compound & symmetry & system & functional & remark & result & expt. \\
\hline
ThIr$_{2}$Si$_{2}$ & P4/nmm & ε$_{biax}$ = +3% in the (001) plane & r2SCAN meta-GGA & - & atomic volume 17.9 Å^3/atom & - \\
Pu2C3-type La$_{2}$C$_{3}$ & - & [111] axis strained uniaxially by -1.5% & LAK & doubtful: the cells may differ in a second way, such as a distortion that only some of them made, so their differences needn't come from the stated change & density of states within about 0.4 eV of the Fermi energy 0.528 states/eV per atom & - \\
1T-VS$_{2}$ & P$\bar{3}$m1 & at the lattice parameters of CrS$_{2}$ & rVV10 & - & mean nearest-neighbor separation 2.393 angstrom; mean distance between the vanadium site and the 6 closest atoms 2.393 angstrom & - \\
L10 AuNi & - & - & WC & - & net magnetic moment μ 0.19 μB/atom & - \\
ordered AlSe$_{0.625}$S$_{0.375}$ & P3m1 & at the lattice parameters of Ga$_{8}$Se$_{5}$S$_{3}$ & PBEsol+D3(BJ) & - & computed band gap E$_{g}$ 0.84 eV & - \\
ordered Cd$_{0.5}$Zn$_{0.5}$Te & P3m1 & +1.6% equibiaxial strain in (0001), other strain components zero & GGA-PBEsol & - & mean nearest-neighbor separation 2.710 angstrom; d$_{min}$(Zn–first shell) 2.647 angstrom; longest center-to-vertex distance in the Zn coordination polyhedron 2.709 angstrom & - \\
CoNiSi4 & P4/mmm & - & DFT-LDA & - & minimum optical phonon frequency ω$_{min}$ at the Γ point (imaginary modes negative) 189.7 cm⁻¹ & - \\
Mn2HfTiO6 & R3 & - & PBE+U & - & largest local magnetic moment (spin contribution) 4.620 μ_B & - \\
ordered In$_{0.75}$Ga$_{0.25}$Se & P3m1 & ε$_{biax}$ = +1% in the (0001) plane & PET-OMAD-S+D3(BJ) (machine-learned potential) & - & strain energy 1.402 meV per atom; avg. in-plane stress (+ = tension) 0.840 GPa & - \\
KSnSb & P6$_{3}$mc & - & GGA-PBEsol & - & minimum optical phonon frequency ω$_{min}$ at the Γ point (imaginary modes negative) 29.09 cm⁻¹ & - \\
PbCdSSe & P-6m2 & at 3 GPa & HSE06 hybrid DFT & doubtful: the step to a band edge, which was taken from another method's bands, may not hold here & computed band gap E$_{g}$ 0.00 eV & - \\
HfWO$_{4}$ & Pmn2$_{1}$ & ε$_{biax}$ = -1.2% in the (001) plane & GGA-PBE & - & density of states within about 0.4 eV of the Fermi energy 0.329 states/eV per atom; strain energy 2.713 meV per atom; avg. in-plane stress (+ = tension) -3.071 GPa & - \\
KRbAu$_{2}$O$_{4}$ & Amm2 & ε$_{biax}$ = -2% in the (001) plane & GGA-PBEsol & - & lattice constant c 12.22 angstrom; mass density 6.020 g cm⁻³; d$_{min}$(Rb–first shell) 2.729 angstrom; longest center-to-vertex distance in the Rb coordination polyhedron 2.874 angstrom; perpendicular strain ε$_{⊥}$ along the (001) normal 1.597 % & - \\
Ca$_{2}$ZnN$_{2}$ & I4/mmm & - & GGA-PBEsol & - & mass density 3.670 g cm⁻³; mean nearest-neighbor separation 2.044 angstrom; lattice parameter a 3.550 angstrom; lattice constant c 12.46 angstrom; mean distance between the calcium site and the 5 closest atoms 2.490 angstrom & a = 3.583, c = 12.658 Å (powder X-ray diffraction) \\
ordered In$_{1.5}$Al$_{0.5}$O$_{3}$ & R3 & - & GGA-PBE & doubtful & hole conductivity effective mass (directional harmonic mean) 2.688 m_0 & - \\
Na6CdBr8 & Fm-3m & on the lattice of Na6CdCl8 & GGA-PBEsol & without LO-TO splitting & highest phonon wavenumber at q = 0 (without LO–TO splitting) 238 cm⁻¹ & - \\